Calculated properties

At the DFT-PBEsol level, stishovite (SiO2) in P42/mnm shows an a of 4.187 Å, a cell parameter along the c axis of 2.676 Å, a volumetric mass density of 4.253 g/cm3 and a mean nearest-neighbour (NN) spacing of 1.763 Å. When it is measured, a = 4.179, c = 2.665 Å (powder) and the density is 4.287 g/cm³ (stishovite, calculated from cell).
According to EAM (force field), AlCuCo in P3m1, no. 156 (remark: doubtful: it relaxed to a cell whose proportions differ from the given one's by over 8%) has a Voigt–Reuss–Hill shear modulus of 30.16 GPa, a Young's modulus E in the Hill approximation of 80.68 GPa, an elastic stiffness constant C11 of 133.6 GPa, an elastic stiffness constant C12 of 60.75 GPa, an elastic stiffness constant C13 of 49.47 GPa and an elastic stiffness constant C33 of 159.0 GPa.
At the SevenNet-l3i5 (machine-learned potential) level, CuZnO2 in P4/mmm, no. 123 (remark: without LO-TO splitting) shows a top zone-centre optical mode of 707 1/cm.
According to GW (G₀W₀@PBE), half-Heusler FeTaSb has a calculated energy gap of 0.58 eV. Measurements on it find a band gap of 0.53 eV (room-temperature FTIR reflectance).
According to DFT-PBE, Ta2LiRbO6 in R32, no. 155 has an average electron effective mass of 0.47 m_e.
According to PBE0, Ag2K3Rb3O2 in P4mm, no. 99 has a calculated energy gap of 1.71 eV.
According to DFT (LDA), AlInSb2 in F-43m has a ΔHf of -0.11 eV per atom.
According to MACE-MPA-0 (machine-learned potential), BiLa2 in I4/mmm, no. 139 (+2.25% equibiaxial strain in (001)) has a volume per atom of 35.4 Å³/atom.
According to DFT-r2SCAN, CdLi2SiS4 in I-4, no. 82 (remark: without LO-TO splitting) has a top zone-centre optical mode of 507 1/cm.
At the PET-OMat-S (machine-learned potential) level, TiCo2Nb in P4/mmm, no. 123 shows a volume per atom of 13.6 Å³/atom.
At the DFT-HSE06 level, BiSb3Se3Te3 in R3m, no. 160 (+2.4% equibiaxial strain in (001)) (remark: doubtful: the step to a band edge, which was taken from another method's bands, may not hold here) shows a calculated energy gap of 0.17 eV.
At the EAM (force field) level, Ni3PtCo3 in R3m, no. 160 (+2% [0001] uniaxial strain) shows a volume per atom of 11.7 Å³/atom.